{"compound": "CdInAlS4 (cadmium indium aluminum sulfide)", "system": "free-standing 2D crystal", "method": "PBE", "lattice constant a [Å]": 3.889, "mean distance to the nearest neighbour [Å]": 2.395, "height between the outermost atoms [Å]": 9.525}
{"compound": "cubic perovskite SrHfO3", "experiment": "SrHfO3 (Pnma): band gap = 6.1 eV (film, spectroscopic ellipsometry)", "method": "HSE06@PBE", "theoretical smallest direct gap [eV]": 5.845}
{"compound": "ZrN", "space_group": "F-43m", "system": "on the lattice of NbN", "method": "LDA", "mean distance to the nearest neighbour [Å]": 2.034, "mean distance from the Zr site to its 4 nearest neighbours [Å]": 2.034}
{"compound": "Bi2SeTe2", "space_group": "No. 8", "method": "PBE+D3(BJ)", "volume [Å³ per atom]": 30.8}